Simulation summary

Calculations on As1 Hg2 P1 Sr1 [P4mm] with r2SCAN meta-GGA yield a theoretical band gap E_g of 0.00 eV. Calculations on orthorhombic lanthanum dititanate [Cmc2_1] ((001) biaxial strain, ε = +3%) with r2SCAN meta-GGA yield a longest Ti–neighbour distance in the first coordination sphere of 2.152 Å. Calculations on In1 S6 Sb3 [R3m] (under +6.75% shear between [11-20] and [1-100]) with vdW-DF-C09 yield a theoretical direct gap E_g,dir of 0.318 eV. Calculations on C2 Si1 Ti1 [R3m] ((0001) biaxial strain, ε = +2%) with PET-MAD-S 1.6+D3(BJ) (machine-learned potential) yield an E_strained − E_unstrained of 11.39 meV/atom and an average in-plane stress (σ_xx + σ_yy)/2 (tensile > 0) of 7.626 GPa. Calculations on Bi1 Ca2 O6 Sc1 [P4/mmm] with DFT (PBEsol) yield an average volume per atom of 13.7 Å3/atom. With DFT (PBEsol), we obtain for 15R-silicon carbide ((0001) biaxial strain, ε = -0.5%) a softest optical mode frequency at q = 0 (negative if unstable) of 161.3 1/cm, a direction-averaged optical dielectric constant of 7.166, a zero-frequency electronic refractive index (directional average) of 2.677 and an optical birefringence (extraordinary minus ordinary) of 0.060. When SiC (15-layer polytype, R3m) is measured, the size of the birefringence is 0.0474 (doped, at 584 nm, interference fringes in a prism). When unstrained SiC (15R, R3m) is measured, the electronic permittivity is 6.52 (in the basal plane, 300 K) and the refractive index is 2.65 (in the basal plane). Calculations on MgAl [P2/m] (+1% uniaxial strain along [001]) with SevenNet-0 (machine-learned potential) yield an E_strained − E_unstrained of 0.133 meV/atom and an axial stress under uniaxial loading (tensile positive) of 0.214 GPa. With MACE-MPA-0 (machine-learned potential), we obtain for Cd1 H2 O4 Si1 [Pm] a bulk modulus K of 125 GPa. Calculations on delta1-molybdenum mononitride with LAK yield a N(E) within ~0.2 eV of E_F of 0.566 states/eV per atom and a Fermi-surface average of v_F of 6.141 10⁵ m/s. Calculations on Fe3 Li3 O8 Pd1 [R-3m] (+1.6% biaxial strain parallel to (0001), zero out-of-plane strain) with revTPSS yield a magnetic moment of 1.00 μB/atom. With MACE-MPA-0 (machine-learned potential), we obtain for N8 Si3 Zr3 [R3] ((0001) biaxial strain, ε = -4.5%) an average volume per atom of 11.3 Å3/atom. With r2SCAN meta-GGA, we obtain for ordered Hf0.375Zr0.625N [P-6m2] (+1.5% axial strain along [0001] at fixed cross-section) a mean nearest-neighbor separation of 2.285 Å, a shortest bond length from Hf to its first coordination sphere of 2.271 Å and a longest Hf–neighbour distance in the first coordination sphere of 2.277 Å. Calculations on ordered Hf0.5Zr0.5O2 [P-4m2] (+1.6% uniaxial strain parallel to [110]) with PET-OMat-S+D3(BJ) (machine-learned potential) yield an average volume per atom of 11.3 Å3/atom. With DFT (PBE), we obtain for Co2 Ni1 Si6 [Cmcm] (remark: doubtful: it includes the strain energy of another functional's geometry) a formation enthalpy of -0.44 eV atom⁻¹. With PBE0, we obtain for w-aluminum nitride (constrained to the GaN lattice) a theoretical direct gap E_g,dir of 5.568 eV. When unstrained AlN (wurtzite, P63mc) is measured, the band gap is 6.02 eV (298 K). With SevenNet-0 (machine-learned potential), we obtain for Ge1 Pd6 Si2 [P-6] (at 6 GPa) an average volume per atom of 14.4 Å3/atom. Calculations on Au1 Pt1 [P-6m2] with DFT-LDA yield a mass density of 20.78 g/cm^3, a mean nearest-neighbor separation of 2.758 Å, a unit-cell parameter a of 2.758 Å, a cell length c of 4.757 Å and a shortest Au nearest-neighbor distance of 2.758 Å. Calculations on Hf1 O8 Si2 Sn1 [I-4m2] ((001) biaxial strain, ε = -0.5%) with DFT (PBEsol) yield an out-of-plane strain ε_⊥ for the (001) orientation of 0.326 %. With RPBE, we obtain for Au4GaPb [R3] (at 6 GPa) a theoretical band gap E_g of 0.00 eV. Calculations on Fe3NiAs8 [P2/m] with DFT (PBE) yield a unit-cell parameter a of 5.262 Å, a unit-cell edge length b of 2.976 Å, a cell length c of 11.95 Å and an angle β between the conventional lattice vectors a and c of 90.00 deg. With PW91, we obtain for cubic Sr2ZnMoO6 (+2% uniaxial strain parallel to [001]) a theoretical band gap E_g of 1.95 eV. Experimentally, unstrained Sr2ZnMoO6 (I4/m) has a band gap of 2.7 eV (powder, diffuse reflectance). With TPSS, we obtain for Cu1 Ga1 Se1 Te1 [Cm] a N(E) within ~0.4 eV of E_F of 0.435 states/eV per atom. With DFT (PBEsol), we obtain for ordered Ga0.75Al0.25N [R-3m] (constrained to the Sc3AlN4 lattice) a theoretical band gap E_g of 0.41 eV. Experimentally, Ga0.75Al0.25N (alloy, amorphous) has an optical gap of 4.1 eV (film, from transmission cutoff near 300 nm, UV-visible transmission). With DFT-LDA, we obtain for ordered MnHf0.5Ti0.5O3 [R3] ((0001) biaxial strain, ε = -1%) a largest on-site spin moment of 3.978 μ_B, an E_strained − E_unstrained of 1.948 meV/atom and an average in-plane stress (σ_xx + σ_yy)/2 (tensile > 0) of -2.698 GPa.